[DFT-HSE06] Ca2TiPbO6 (space group Fm-3m): computed VBM–CBM gap = 3.69 eV
[WC] NiCu (space group Cmmm): volume = 10.9 Å3/atom
[rSCAN] zinc-blende CdTe (space group F-43m): volume = 35.4 Å3/atom; vs expt.: volume = 34.01 Å³/atom (diffraction)
[DFT-r2SCAN] α-manganese selenide (space group Fm-3m) (remark: not the ground state): N(E) within ~0.2 eV of EF = 0.182 states/eV per atom, average vF = 3.995 10⁵ m/s, spin polarization near EF = 27.94 %, largest atomic spin magnetic moment = 4.380 μ_B
[HSEsol] strontium calcium oxide Sr2CaO3 (space group P-3m1), (0001)-plane biaxial strain: +2.4%: computed VBM–CBM gap = 4.72 eV
[PET-MAD-S 1.6 (machine-learned potential)] RbTlMg2F6 (space group P4/mmm): enthalpy of formation = -3.33 eV/atom
[DFT-r2SCAN] strontium manganese arsenide SrMn2As2 (space group P-3m1), ferromagnetic (11-20) sheets with alternating magnetization: largest atomic spin magnetic moment = 3.887 μ_B; vs expt.: SrMn2As2 (trigonal CaAl2Si2-type, P-3m1): ordered moment = 3.6 μB (for Mn, neutron diffraction)
[GW (G0W0 from PBE)] LiI (lithium iodide) (space group Fm-3m): computed VBM–CBM gap = 5.93 eV; vs expt.: band gap = 6.1 eV (NaCl structure)
[DFT-PBE] lithium tungsten oxide Li2WO3 (space group C2/c): enthalpy of formation = -1.96 eV/atom
[DFT-PBE] CdZn3O4 (space group Amm2), -0.5% biaxial strain in the (001) plane: lattice constant a = 3.330 Å, b-axis length = 6.714 Å, cell length c = 9.627 Å, density = 5.749 g/cm3, average nearest-neighbor distance ⟨dNN⟩ = 2.025 Å, shortest Zn–neighbor distance in the first coordination shell = 1.972 Å
[DFT-HSE06] InAl5As2Sb4 (space group P3m1), cell parameters taken from InGa5As2Sb4: computed VBM–CBM gap = 1.07 eV
[PBEsol+D3(BJ)] NaHg3 intermetallic (space group Pm-3m): N(E) within ~0.2 eV of EF = 0.318 states/eV per atom, average vF = 11.17 10⁵ m/s